DFT results

Task: estimate the PBE+D3 result for a Cd-on-Bi substitution (Cd(Bi)) in a sheet of BiSbSeTe2 (1 in every 4 substituted) (remark: doubtful).
Answer: WF 5.2 eV

Q: What does PBEsol give for a (110)-oriented surface of rutile (TiO2) (slab thickness = 9.7 Å)?
A: The IP is 7.5 eV.
As measured, it has an ionisation energy of 7.67 eV (single crystal, (110) face, UPS work function plus XPS valence-band edge).